Within r2SCAN0, tetragonal Ca2BN2H (space group I4/mmm, tetragonal) is found to have a mean atomic volume of 12.4 Å^3/atom. In experiments on Ca2BN2H (Pnma), the volume is 14.04 Å³/atom (diffraction). Within r²SCAN, rhombohedral ThZnAsN (space group R-3m, rhombohedral) is found to have an E_form of -1.29 eV atom⁻¹. monoclinic PtGaGeSe6 (space group Cm, monoclinic) was studied in r2SCAN+D4, where its bulk modulus B equals 49 GPa. Within the study of doping limits (r2SCAN+rVV10, against HSE06's band edges), marcasite-type RuTe2 (space group Pnnm, orthorhombic) is found to have a lowest Fermi level attainable by p-type doping, referenced to the VBM of -0.94 eV and an upper limit of the Fermi level under n-type doping, measured down from the CBM of -0.38 eV. Within r2SCANh, triclinic BiRhTi4Sn14O40 (space group P-1, triclinic) is found to have a calculated band gap of 1.87 eV. triclinic VRu3Ir2 (space group P1, triclinic) was studied in r²SCAN, where its shear modulus G equals 198 GPa and its modulus of elasticity equals 497 GPa. Within r²SCAN, orthorhombic Dy2ZnGa2O7 (space group Pnnm, orthorhombic) is found to have a mean atomic volume of 12.2 Å^3/atom. Within the study of adsorption in HSE06 (starting from r2SCAN's structures), the (110) surface of Hf5Ge4 (space group P41212) is found to have a H adsorption energy (HSE06) of -1.43 eV, a N adsorption energy (HSE06) of -3.02 eV and an E_ads(H) − E_ads(N) (HSE06) of 1.59 eV.